{"compound": "WSSe", "space_group": "R3m", "method": "BEEF-vdW", "remark": "without LO-TO splitting", "highest phonon wavenumber at q = 0 (without LO–TO splitting) [cm^-1]": 404, "lab value": "WSSe (P3m1): highest zone-centre phonon 422 cm⁻¹ (film, 1 layer, 10 K, Raman)"}